Calculated properties

half-Heusler ErPdSb | MS-B86bl | calculated band gap: 0.00 eV [experiment: band gap = 0.28 eV (polycrystal, Arrhenius slope of high-temperature resistivity)]
Cu1 Ga1 Se4 Sn1 (space group #82) | HSE | calculated band gap: 1.58 eV [experiment: Cu1 Ga1 Se4 Sn1 (tetragonal): band gap = 1.42 eV]
Ni1 Pt2 Sn1 (space group #123) | optB86b-vdW | calculated band gap: 0.00 eV
As1 Bi2 Ga3 (space group #123) | N12 | calculated band gap: 0.00 eV
KTiSe2 (space group C2/c), on the lattice of RbTiSe2 | HSE | calculated band gap: 1.90 eV
carbon (C) (space group #166), +1.2% shear strain between [1-100] and [11-20] | HSE | calculated band gap: 0.00 eV [experiment: unstrained C (diamond, Fd-3m): band gap = 5.48 eV (298 K)]
Co1 Ir3 (space group #221), +2.4% biaxial strain in the (001) plane | r²SCAN | calculated band gap: 0.00 eV
Ca3ZnO (space group Pm-3m), -1% biaxial strain in the (110) plane | r²SCAN | calculated band gap: 0.00 eV
Al2 As3 Ga2 N1 (space group #115), +0.75% biaxial strain in the (001) plane | GGA-PBEsol | calculated band gap: 0.43 eV
Al1 As2 Ga1 (space group #115), +1.8% shear strain between [100] and [001] | HSE03 | calculated band gap: 1.75 eV
tungsten diselenide (WSe2) (space group #187), at 1 GPa | MS-PBEl | calculated band gap: 1.18 eV [experiment: WSe2 (P63/mmc) at ambient pressure: band gap = 1.2 eV (indirect)]
W4CoGaS8 (space group F-43m) | HSE | calculated band gap: 0.00 eV
Ag1 Al3 Bi2 Se2 (space group #115), at 3 GPa | LDA | calculated band gap: 0.00 eV
F7 K3 Mg2 (space group #139), -1% biaxial strain in the (001) plane | r2SCAN0 | calculated band gap: 10.37 eV
sodium gallate (NaGaO2) (space group #166) | optB88-vdW | calculated band gap: 1.15 eV
Ba2 Cu1 O3 (space group #71), -0.8% biaxial strain in the (001) plane | r²SCAN | calculated band gap: 0.00 eV
Cu4Sc4Se7S (space group Imm2), on the lattice of Cu4In4Se7S | AK13 | calculated band gap: 1.43 eV
Ca2 Co1 Pd1 Zn1 (space group #44) | GGA-PBEsol | calculated band gap: 0.00 eV
In4 Ni1 Pd1 (space group #123) | LAK | calculated band gap: 0.00 eV
Fe1 In1 N1 V2 (space group #123) | PBEsol+SOC | calculated band gap: 0.00 eV
Ca1 Cu2 O3 (space group #59), +3% uniaxial strain along [100] | GGA-PBEsol | calculated band gap: 0.00 eV
Cu1 Mn1 Rb1 Te2 (space group #119) | r²SCAN | calculated band gap: 0.82 eV
Mn1 Ni2 (space group #11), -3% uniaxial strain along [100] | GGA-PBEsol | calculated band gap: 0.00 eV
Bi2 O7 Si2 (space group #12) | mBJ | calculated band gap: 3.54 eV
Ag7 Mn1 (space group #139) | GGA-PBEsol | calculated band gap: 0.00 eV
Ga2 Nb3 Ru3 (space group #160) | HSE | calculated band gap: 0.00 eV
C5H4N2O3Se2 (space group #2) | HSE06+D3(BJ) | calculated band gap: 3.08 eV
Ba3 O9 Sc4 (space group #148) | HSE | calculated band gap: 5.16 eV
As6 Mo1 Nb3 (space group #8), at 12 GPa | GGA-PBEsol | calculated band gap: 0.00 eV
PtPd6Cu (space group P4/mmm) | r²SCAN | calculated band gap: 0.00 eV
B3 Cs1 S5 (space group #1), -3% uniaxial strain along [100] | HSE | calculated band gap: 3.49 eV
Al1 Ga1 Ni6 Si4 (space group #191) | HSE | calculated band gap: 0.00 eV